Q: What does DFT-PBEsol give for Sc<sub>2</sub>AlN<sub>3</sub> in C2/m, no. 12?
A: The average electron effective mass is 0.27 mₑ.

Q: What does DFT-PBE give for InAlN<sub>2</sub> in P3m1, no. 156?
A: The average electron effective mass is 0.13 mₑ.

Task: estimate the HSEsol result for a nanosheet of HfTi<sub>2</sub>Se<sub>6</sub> (uniaxially strained in-plane by +1.2%, normal to a shortest lattice vector) (remark: doubtful: the step to a band edge, which was taken from another method's bands, may not hold here).
Answer: IP 5.38 eV

Task: estimate the DFT-PBEsol result for Sc<sub>3</sub>InGaN<sub>5</sub> in I4mm, no. 107.
Answer: crystal density 5.761 g/cm3, average nearest-neighbor distance 2.167 Å, unit-cell parameter a 3.168 Å, c 22.37 Å and Ga-site bond length averaged over the 6 nearest neighbours 2.200 Å

Q: What does CHGNet 0.3.0 (machine-learned potential) give for HfRu in Pm-3m, no. 221 (same cell size and shape as HfCo)?
A: The bulk modulus K is 296 GPa.

Q: What does DFT-PBEsol give for Pt<sub>3</sub>NiAl<sub>4</sub> in R3, no. 146?
A: The formation energy is -0.95 eV per atom.

Task: estimate the GW (G₀W₀@PBE) result for antifluorite Mg2Ge in Fm-3m.
Answer: computed energy band gap 0.51 eV
In experiments on it, the band gap is 0.54 eV (antifluorite, 298 K, indirect).

Q: What does DFT-PBEsol give for Pb<sub>3</sub>ZrTi<sub>2</sub>O<sub>9</sub> in Pmm2, no. 25 ((100) plane strained biaxially by +1%) (remark: doubtful)?
A: The average electron effective mass is 1.11 mₑ.

Task: estimate the GW (G₀W₀@PBEsol) result for HfGeO4 in Cmmm (on the lattice of TiGeO4).
Answer: computed minimum direct band gap 3.809 eV

Q: What does SevenNet-0 (machine-learned potential) give for CuNi2S4 in Fd-3m?
A: The formation energy is -0.30 eV per atom.

Task: estimate the PET-OMAD-S (machine-learned potential) result for Sc<sub>3</sub>Ga<sub>2</sub>N<sub>5</sub> in I4/mmm, no. 139.
Answer: average volume per atom 10.5 Å³ per atom

Q: What does DFT (LDA) give for Pd<sub>2</sub>NiCd in Pmm2, no. 25?
A: The average volume per atom is 14.1 Å³ per atom.

Task: estimate the DFT-PBEsol result for MoAl<sub>2</sub> in I4/mmm, no. 139 (remark: doubtful: the cell is unstable against strain in DFT).
Answer: second-order elastic constant C<sub>11</sub> 119.4 GPa, second-order elastic constant C<sub>12</sub> 208.7 GPa, second-order elastic constant C<sub>13</sub> 113.8 GPa, second-order elastic constant C<sub>33</sub> 216.0 GPa and second-order elastic constant C<sub>44</sub> 84.32 GPa

Task: estimate the DFT-PBEsol result for silica in Ima2, no. 46 ((001) plane strained biaxially by +1%).
Answer: crystal density 1.796 g/cm3, average nearest-neighbor distance 1.628 Å, shortest center-to-vertex distance in the Si coordination polyhedron 1.623 Å, first-shell Si bond distance (max.) 1.637 Å and out-of-plane strain ε<sub>⊥</sub> for the (001) orientation 0.278 %
Experiment gives unstrained SiO2 (hexagonal quartz-like) a density of 2.65 g/cm³.

Task: estimate the MACE-MPA-0 (machine-learned potential) result for TaNb<sub>2</sub>C<sub>3</sub> in Immm, no. 71.
Answer: average volume per atom 11.4 Å³ per atom

Task: estimate the DFT-PBEsol result for Ga4Al3Sb7 in R3m.
Answer: average electron effective mass 0.03 mₑ

Task: estimate the PBE+D3(BJ) result for Sb<sub>2</sub>STe<sub>2</sub> in P3m1, no. 156 (ε<sub>biax</sub> = -3.6% in the (0001) plane, all other strains zero).
Answer: half-trace of the in-plane stress tensor (compression negative) -4.625 GPa

Task: estimate the DFT (LDA) result for LiAlNb<sub>2</sub>O<sub>6</sub> in Pmm2, no. 25 (external pressure of 8 GPa).
Answer: DOS within ~0.2 eV of E<sub>F</sub> 0.368 states/eV per atom

Task: estimate the DFT-r2SCAN result for ZrTa3Nb4N8 in P3m1 (at 12 GPa).
Answer: average volume per atom 10.4 Å³ per atom

Task: estimate the LDA (VWN) result for Ag<sub>2</sub>BiNbO<sub>6</sub> in R-3, no. 148 (remark: doubtful: the gap is so narrow that the bands may be crossed or inverted).
Answer: computed energy band gap 0.08 eV

Q: What does HSE06@PBE give for NaLi<sub>7</sub>O<sub>4</sub> in P-43m, no. 215?
A: The computed energy band gap is 6.05 eV.

Q: What does PET-OMat-S (machine-learned potential) give for Ni<sub>3</sub>AuInBi in P3m1, no. 156?
A: The second-order elastic constant C<sub>44</sub> is 19.01 GPa, the Poisson's ratio (Hill) is 0.404, the isotropic aggregate V<sub>P</sub> is 3.499 km s⁻¹, the polycrystalline transverse sound velocity is 1.402 km s⁻¹ and the Debye temperature Θ<sub>D</sub> from the average sound velocity is 187.5 K.

Task: estimate the DFT-PBE result for CdZnSe<sub>2</sub> in P3m1, no. 156.
Answer: average volume per atom 26.6 Å³ per atom

Task: estimate the DFT (LDA) result for GeBi<sub>2</sub>Se<sub>4</sub> in R-3m, no. 166 (remark: without LO-TO splitting).
Answer: highest Γ-point phonon frequency 201 cm^-1

Task: estimate the MACE-MPA-0 (machine-learned potential) result for GeTiO<sub>3</sub> in Amm2, no. 38.
Answer: average volume per atom 12.5 Å³ per atom

Task: estimate the rVV10 result for W<sub>3</sub>MoTe<sub>8</sub> in P-6m2, no. 187.
Answer: computed energy band gap 0.75 eV

Task: estimate the DFT-PBE result for La<sub>2</sub>MnTiS<sub>6</sub> in Fm-3m, no. 225.
Answer: DOS within ~0.2 eV of E<sub>F</sub> 0.374 states/eV per atom, near-E<sub>F</sub> spin polarization -6.51 % and largest local spin magnetic moment μ<sub>spin</sub> 3.006 μ_B

Q: What does DFT-PBEsol give for α-cesium chloride in Pm-3m, no. 221 ((111) plane strained biaxially by +1.5%) (remark: without LO-TO splitting)?
A: The highest Γ-point phonon frequency is 99 cm^-1.
Experiment gives CsCl (Pm-3m) a highest zone-centre phonon of 101 cm⁻¹ (film, far-infrared transmission).

Q: What does PET-MAD-S 1.6 (machine-learned potential) give for BaCaHf<sub>2</sub>O<sub>6</sub> in Pm, no. 6 (+1.5% strain applied along the [010] axis)?
A: The elastic strain energy is 2.159 meV/atom and the uniaxial stress (tension positive) is 3.330 GPa.

Task: estimate the GFN1-xTB (tight binding) result for C<sub>7</sub>Si<sub>5</sub> in Cm, no. 8.
Answer: average volume per atom 10.3 Å³ per atom

Task: estimate the DFT (LDA) result for CaZnAsBr in R3m, no. 160.
Answer: formation energy -0.67 eV per atom

Task: estimate the DFT-PBE result for HfTi3Si4 in P21/m (P21/m order with 40% unlike pairs).
Answer: DOS within ~0.4 eV of E<sub>F</sub> 0.397 states/eV per atom and relative energy vs. the P21/m ordering with 30% heteroatomic pairs -1.459 meV/atom